[DFT-PBEsol] orthorhombic BaSrNi2Ru2Ge4 (C222), lattice fixed to that of BaCaNi2Ru2Ge4: theoretical band gap = 0.00 eV
[r²SCAN+SOC] orthorhombic Sc2HfN (Immm): theoretical band gap = 0.00 eV
[DFT (LDA)] tetragonal IrRh2Pt (I-4m2): theoretical band gap = 0.00 eV
[evGW0@r²SCAN] tetragonal CsRbH2I4 (I422): theoretical band gap = 6.29 eV
[hybrid DFT (HSE06)] monoclinic Mg6TeS5 (Pm): theoretical band gap = 2.77 eV
[r²SCAN+D3(BJ)] rhombohedral TaSe2 (R-3m), under uniaxial strain of -2.25% in the [11-20] direction: theoretical band gap = 0.00 eV; vs observed: unstrained TaSe2 (P63/mmc): band gap 0 eV (a metal, no gap)
[PBEsol+DMFT] orthorhombic Sr3PdAs4 (Immm): theoretical band gap = 0.00 eV
[hybrid DFT (HSE06)] tetragonal Al4P3As (P-4m2), under uniaxial strain of +1.6% in the [100] direction: theoretical band gap = 2.09 eV